Computed values

MACE-MPA-0 (machine-learned potential) run on Bi2O2Te (I4/mmm), +0.8% biaxial strain in the (001) plane finished: energy relative to the unstrained cell = 1.261 meV/atom, mean in-plane stress, positive in tension = 1.214 GPa
DD-RSH-CAM run on rock-salt CaO, -3% biaxial strain in the (111) plane finished: computed smallest direct gap = 7.293 eV [experimental value: unstrained CaO (Fm-3m): smallest direct gap = 7.08 eV (assigned to Γ though others put the least direct gap at X, at an unstated temperature)]
MACE-MPA-0 (machine-learned potential) run on tetragonal Sc2IrAg intermetallic (P4/mmm) finished: bulk modulus = 105 GPa
r2SCAN+rVV10 run on rhombohedral SrNiMnZn intermetallic (R3m) finished: net magnetic moment = 1.05 μB per atom